DFT results

Crystal  Symmetry  System  Functional  Remark  Result  measured
ScGeSbTe4  Cccm  -  SevenNet-0 (machine-learned potential)  -  energy of formation -0.42 eV per atom  -
TiMo$_{7}$  P2/m  applied [100]–[010] shear of +3.6%  PET-OMAD-S (machine-learned potential)  -  energy relative to the unstrained cell 6.086 meV/atom; shear stress 3.570 GPa  -
RhIr5Al6  P4/mmm  -  r²SCAN  -  theoretical band gap 0.00 eV  -
TaNiSi  F-43m  same cell size and shape as VNiSi  GGA-PBEsol  without LO-TO splitting  top optical phonon 374 cm⁻¹  -
PbCdS2  P3m1  -  revPBE  doubtful: it includes the strain energy of another functional's geometry  energy of formation -0.47 eV per atom  -
Si$_{3}$Se$_{2}$O$_{4}$  C2  -  LDA  -  hole mass (harmonic mean over directions) 1.292 m_e  -
L12 Pt3Ga  Pm-3m  +1.5% uniaxial strain along [001]  PBEsol+SOC  -  density of states within about 0.2 eV of the Fermi level 0.638 states/eV per atom; mean Fermi velocity 3.216 10⁵ m/s  -
Si$_{2}$GeSn  P-6m2  +2.4% (0001) biaxial strain, out-of-plane dimension fixed  GGA-PBEsol  -  density of states within about 0.2 eV of the Fermi level 0.134 states/eV per atom; energy relative to the unstrained cell 13.60 meV/atom; mean in-plane stress, positive in tension 3.660 GPa  -
Ga$_{5}$SbP$_{2}$As$_{4}$  R3  -  GGA-PBE  -  theoretical band gap 0.00 eV  -
SnMgTe$_{2}$  P-6m2  P = 2 GPa  LDA  -  volume 35.1 Å³ per atom  -
Mg$_{4}$GeSiO$_{8}$  P3m1  -  LDA  -  theoretical smallest direct gap 3.920 eV  -
ε-Cu3Sn  Pmmn  -0.75% biaxial strain in the (001) plane  LDA  -  lattice constant a 4.177 Å; lattice constant b 5.346 Å; lattice constant c 4.786 Å; density 9.613 g/cm³; mean distance to the nearest neighbour 2.562 Å; shortest distance from Cu to its first shell of neighbours 2.530 Å  Cu3Sn (Pmmn): a = 4.32, b = 5.49, c = 4.74 Å (diffraction, on the paper's own axes); unstrained Cu3Sn (orthorhombic Cu3Ti type, Pmmn): density 8.9 g/cm³